Simulation summary

## LuTaO4 (P21)
HSE06@PBE results
calculated smallest direct gap: 5.322 eV

## pyrite-type CuS2, [111] axis strained uniaxially by -2%
DFT (LDA) results
calculated band gap: 0.00 eV
expt.: unstrained CuS2 (pyrite, Pa-3): band gap = 0 eV (a metal, no gap)

## hexagonal MoP, (0001) biaxial strain, ε∥ = +2.4%, ε⊥ = 0
optB88-vdW results
calculated band gap: 0.00 eV
expt.: unstrained MoP (P-6m2): band gap = 0 eV (a metal, no gap)

## TaNbC2 (P4/mmm)
DFT-PBE results
density of states within about 0.2 eV of the Fermi level: 0.338 states/eV per atom
mean Fermi velocity: 8.484 10⁵ m/s
Drude plasma energy (mean over directions): 7.658 eV
Drude plasma energy (in the basal plane): 7.619 eV
Drude plasma energy (along c): 7.736 eV
resistivity times mean free path, ρλ (mean over directions): 7.274 10⁻¹⁶ Ω m²

## Li3NbO4 (Pnma)
PET-OMat-S+D3(BJ) (machine-learned potential) results
lowest optical phonon at the zone centre (negative if imaginary): 72.29 cm⁻¹

## CaFe2PAs (P3m1), at 4 GPa
DFT-PBEsol results
density of states within about 0.2 eV of the Fermi level: 0.865 states/eV per atom
largest spin moment on one atom: 1.482 μB

## AlBNAs (P-6m2)
DFT (LDA) results
hole mass (harmonic mean over directions): 0.155 m_e

## ScB7P8 (P-6m2)
GFN1-xTB (tight binding) results
volume: 15.5 Å³ per atom

## RuPt (P4/mmm), +1.6% biaxial strain in the (001) plane
DFT-r2SCAN results
lowest optical phonon at the zone centre (negative if imaginary): 156.6 cm⁻¹

## TaWS4, nanosheet, biaxial strain ε∥ = +1.5%
DFT-PBE results
work function: 5.88 eV

## Nb2CN (Pmmm), +2.25% uniaxial strain along [010]
MACE-MPA-0 (machine-learned potential) results
volume: 11.3 Å³ per atom

## ScInN2 (P4/mmm)
DFT-PBEsol results
elastic constant C33: 310.9 GPa
elastic constant C44: 129.2 GPa

## Re2MoO9 (Cmmm)
PET-OMAD-S (machine-learned potential) results
remark: without LO-TO splitting
top optical phonon: 857 cm⁻¹

## SnBi2Te4, sheet
DFT-r2SCAN results
ionization potential: 5.09 eV

## NbWSi (P-62m), on the lattice of NbMnSi
DFT-PBE results
calculated band gap: 0.00 eV

## moncheite (PtTe2), pressure: 4.5 GPa
r²SCAN+rVV10 results
density of states within about 0.2 eV of the Fermi level: 0.386 states/eV per atom